Computed values

We ran MACE-MPA-0 (machine-learned potential) on MgSnZn₂O₄ (Pm) and found that its volume per atom is 14 Å³ per atom.

We ran PET-OMat-S (machine-learned potential) on Mn₄Pd₂AlBi (Cm) (remark: not the ground state) and found that its incompressibility is 71 GPa.

When TaMoCSi (R3m) (+0.8% biaxial strain parallel to (0001)) is calculated with MS2, the calculated energy band gap is 0.0 eV.

When PbRuO₃ (Pm-3m) (at the lattice parameters of BaRuO₃) is calculated with DFT-PBEsol, the incompressibility is 158 GPa. Measurements on unstrained PbRuO3 (orthorhombic perovskite Pbnm, Pnma) find a bulk modulus of 189.8 GPa (powder, 300 K, synchrotron XRD in diamond anvil cell).

When Mo2SeTe3 (P-6m2) (-2% biaxial strain in the (0001) plane) is calculated with rev-vdW-DF2 (remark: doubtful: the gap is so narrow that the bands may be inverted), the me* is 0.59 m_e.

We ran MACE-MPA-0 (machine-learned potential) on cubic SrSnO3 (Pm-3m) and found that its volume per atom is 14 Å³ per atom. Experimentally, SrSnO3 (Pnma) has a volume of 13.13 Å³/atom (diffraction).

When ordered Cd₀.₅Zn₀.₅Se (P-4m2) is calculated with DFT-PBEsol, the unit-cell parameter a is 4.120 Å, the cell parameter along the c axis is 5.913 Å, the ρ_calc is 5.554 g/cc, the average nearest-neighbor distance ⟨dNN⟩ is 2.498 Å and the min. NN distance for Cd is 2.618 Å.

When Ti₆VSiC₄ (P-6m2) is calculated with DFT-PBEsol, the volume per atom is 12 Å³ per atom.

When Cs₂PbSnBr₆ (Fm-3m) (ε = +1.6% along [001], all other strain components zero) is calculated with DFT-r2SCAN, the average nearest-neighbor distance ⟨dNN⟩ is 3.176 Å, the distance from cesium to the closest atom in its first coordination shell is 4.159 Å and the first-shell Cs bond distance (max.) is 4.192 Å.

We ran DFT-PBE on MnS (I-4m2) (-2% biaxial strain parallel to (001)) and found that its largest single-site spin moment (m_max) is 3.833 Bohr magnetons, its E_strain is 3.112 meV atom⁻¹ and its avg. in-plane stress (+ = tension) is -1.225 GPa. As measured, unstrained MnS (α, Fm-3m) has an ordered moment of 5 μB (for Mn, low temperature, neutron diffraction).

We ran PBE+D3(BJ) on TiS₂ (P-3m1) (+3% biaxial strain parallel to (0001)) and found that its E_strain is 15.43 meV atom⁻¹ and its avg. in-plane stress (+ = tension) is 4.682 GPa.

We ran DFT-PBEsol on WMoRu₅Ir (Amm2) and found that its E_form is -0.1 eV per atom.

We ran DFT-PBEsol on RuIn₃ (P4₂/mnm) (+3.6% biaxial strain parallel to (001)) and found that its calculated energy band gap is 0.0 eV.

We ran HSE06@PBE on γ-InSe (R3m) (-1% uniaxial strain parallel to [0001]) and found that its calculated lowest direct bandgap is 0.765 eV. Experiment gives unstrained InSe (rhombohedral, R3m) a smallest direct gap of 1.35 eV.

When CuPt-ordered GaAs₀.₅Sb₀.₅ (ε = +3% along [0001], all other strain components zero) is calculated with LAK (remark: doubtful), the D(E) averaged from about 0.2 eV below to about 0.2 eV above EF is 0.007 states/eV per atom.

We ran DFT-r2SCAN on ordered Ga₀.₅Al₀.₅N (P3m1) (-0.8% biaxial strain parallel to (0001)) and found that its volume per atom is 11 Å³ per atom.

We ran DFT-PBEsol on InAlN2 (P3m1) (+1% biaxial strain in the (0001) plane) and found that its E_strain is 2.497 meV atom⁻¹ and its avg. in-plane stress (+ = tension) is 3.074 GPa.

When Ba2CaWO6 (I4/m) is calculated with DFT-PBE, the calculated energy band gap is 2.9 eV. When it is measured, the band gap is 3.6 eV (powder, diffuse reflectance).

We ran DFT-PBE on SrMn₂P₄ (Fddd) and found that its unit-cell parameter a is 5.310 Å, its unit-cell parameter b is 9.451 Å and its cell parameter along the c axis is 19.27 Å.

When a sheet of InGa5Te6 (+2.4% biaxial strain in its plane) is calculated with r2SCAN+D3(BJ), the me* is 0.23 m_e.

When SnGe₂ (C2/m) is calculated with MACE-MPA-0 (machine-learned potential), the volume per atom is 27 Å³ per atom.

We ran DFT-r2SCAN on TaNbMo2Co8 (P3m1) and found that its calculated energy band gap is 0.0 eV.

We ran DFT (LDA) on Mn₂Zn₂N (Cmmm) (remark: not the ground state; doubtful: it includes the strain energy of another functional's geometry) and found that its E_form is -0.1 eV per atom.

We ran DFT-PBEsol on Hf₂Ta₃V₂C₇ (R3m) and found that its unit-cell parameter a is 3.129 Å, its cell parameter along the c axis is 52.87 Å, its ρ_calc is 12.07 g/cc, its average nearest-neighbor distance ⟨dNN⟩ is 2.182 Å, its distance from hafnium to the closest atom in its first coordination shell is 2.238 Å and its first-shell Hf bond distance (max.) is 2.287 Å.

We ran DFT-PBE on ZrP2S6 (Fdd2) and found that its me* is 1.65 m_e.

When Cd₆SSe₂Te₃ (Cm) is calculated with GLLB-SC, the mh* (harmonic average over directions) is 0.239 m_e.

When cubic Laves phase SrIr₂ (+1% biaxial strain parallel to (001)) is calculated with DFT-PBEsol, the calculated energy band gap is 0.0 eV. As measured, unstrained SrIr2 (Laves, Fd-3m) has a band gap of 0 eV (a metal, no gap).

When TiHfCSi (R3m) is calculated with DFT-PBEsol, the E_form is -0.8 eV per atom.

We ran DFT (LDA) on a 2D form of PbF₄ and found that its ionization potential is 10.8 eV.

When InBN₂ (P3m1) is calculated with GW (G₀W₀@PBE), the calculated lowest direct bandgap is 1.577 eV.

We ran vdW-DF-cx on YRe₂SiC (Cmcm) and found that its calculated energy band gap is 0.0 eV.

When ordered Ge₀.₅Si₀.₅O₂ (P2₁/c) (+1.5% uniaxial strain parallel to [001]) is calculated with PET-MAD-S 1.6+D3(BJ) (machine-learned potential), the E_strain is 2.095 meV atom⁻¹ and the σ (uniaxial, tension positive) is 5.258 GPa.